DFT results

PET-MAD-S 1.6+D3(BJ) (machine-learned potential) gives Sc₃InN₄ (space group C2/c, #15) a volume of 11.5 Å³ per atom.
r²SCAN gives Cu2InGaO4 (space group P-3m1) a volume of 12.3 Å³ per atom.
PBEsol predicts that Sn3Ge5 (space group P3m1) has a volume of 27.1 Å³ per atom.
PET-OMat-S (machine-learned potential) predicts that TaTiN (space group P4/nmm, #129) has a volume of 12.9 Å³ per atom.
PBE+D3(BJ) gives rhombohedral WS₂ (+0.8% uniaxial strain parallel to [112̄0]) a volume of 17.4 Å³ per atom. Measurements on unstrained WS2 (R3m) find a volume of 17.74 Å³/atom (diffraction).
CHGNet 0.3.0 (machine-learned potential) gives hcp Ni (space group P63/mmc) a volume of 10.7 Å³ per atom. In experiments on Ni (Fm-3m), the volume is 10.94 Å³/atom (293 K, diffraction).
PET-MAD-S 1.6 (machine-learned potential) gives Cd₂SnMgO₄ (space group Pmm2, #25) ((001)-plane biaxial strain: +1.6%) a volume of 15.7 Å³ per atom.
PBEsol gives Mg₂TlAlCl₈ (space group Cmmm, #65) (at 1 GPa) a volume of 23.5 Å³ per atom.
PET-OMAD-S (machine-learned potential) predicts that In6BP5As2 (space group I4mm) has a volume of 20.4 Å³ per atom.
SCAN gives C15 Au₂Pb ((110)-plane biaxial strain: +1.2%) a volume of 21.3 Å³ per atom. When unstrained Au2Pb (Fd-3m) is measured, the volume is 20.75 Å³/atom (diffraction).
PBEsol predicts that PdNiGeSi (space group P4mm, #99) has a volume of 13.4 Å³ per atom.
PBEsol predicts that TlTcO4 (space group I41/a) has a volume of 17.5 Å³ per atom.
MACE-MPA-0 (machine-learned potential) gives HgZnSe₂ (space group P3m1, #156) ((101̄0)-plane biaxial strain: -1.6%) a volume of 26.7 Å³ per atom.
r²SCAN predicts that Ta₂WCN₂ (space group Pm, #6) (+3.6% uniaxial strain parallel to [001]) has a volume of 11.6 Å³ per atom.
r²SCAN predicts that Ta₅NbN₃ (space group Cm, #8) ((001)-plane biaxial strain: -2%) has a volume of 13.0 Å³ per atom.
PBE gives AuCu3-type YPt₃ a volume of 17.5 Å³ per atom. As measured, YPt3 (Pm-3m) has a volume of 16.93 Å³/atom (diffraction).
optB88-vdW gives WPt (space group P4/mmm, #123) (-3% uniaxial strain parallel to [110]) a volume of 15.5 Å³ per atom.
WC predicts that ferroelectric LiNbO3 (space group R3c) (+2.4% uniaxial strain along [0001]) has a volume of 10.7 Å³ per atom. In the lab, unstrained LiNbO3 (R3c) shows a volume of 10.62 Å³/atom (293 K, diffraction).
PBEsol gives ZrTiGe2 (space group Pmmn) a volume of 17.2 Å³ per atom.
PBEsol gives LaScO₃ (space group I4/mcm, #140) (at 10 GPa) a volume of 12.3 Å³ per atom. In experiments on LaScO3 (Pnma) at ambient pressure, the volume is 13.31 Å³/atom (diffraction).
rev-vdW-DF2 predicts that In₂ClI (space group Amm2, #38) has a volume of 33.7 Å³ per atom.
PBEsol predicts that YBCO (YBa2Cu3O7) (-1% uniaxial strain along [100]) has a volume of 13.0 Å³ per atom. In experiments on unstrained YBa2Cu3O7 (Pmmm), the volume is 13.33 Å³/atom (diffraction).
MACE-MPA-0 (machine-learned potential) predicts that InGa₃O₆ (space group R3̄, #148) has a volume of 10.8 Å³ per atom.
MACE-MPA-0+D3(BJ) (machine-learned potential) predicts that YAlO₃ (space group C2/m, #12) has a volume of 11.7 Å³ per atom. When YAlO3 (P63/mmc) is measured, the volume is 12.34 Å³/atom (diffraction).
r²SCAN+rVV10 predicts that PtTe2 (space group P-3m1) has a volume of 25.0 Å³ per atom. Experiment gives it a volume of 24.43 Å³/atom (diffraction).
PBEsol predicts that ScTaInC (space group P63mc) (+1.6% biaxial strain in the (0001) plane) has a volume of 16.7 Å³ per atom.
optB88-vdW predicts that rhombohedral perovskite KNbO₃ has a volume of 13.3 Å³ per atom. Experiment gives KNbO3 (P4mm) a volume of 12.98 Å³/atom (diffraction).
MACE-MPA-0 (machine-learned potential) predicts that CoMnCTe (space group Pmn2₁, #31) has a volume of 13.9 Å³ per atom.
SevenNet-l3i5 (machine-learned potential) predicts that Y₃AlN₄ (space group Pm3̄m, #221) has a volume of 13.8 Å³ per atom.
PBE gives PtNiGe (space group Pm, #6) ((010)-plane biaxial strain: +1.6%) a volume of 14.5 Å³ per atom.
LDA gives LiSbS₂ (space group C2/c, #15) (-0.8% uniaxial strain parallel to [010]) a volume of 19.2 Å³ per atom.
r²SCAN gives Ti3MoN2 (space group Imm2) (+3% uniaxial strain along [001]) a volume of 12.7 Å³ per atom.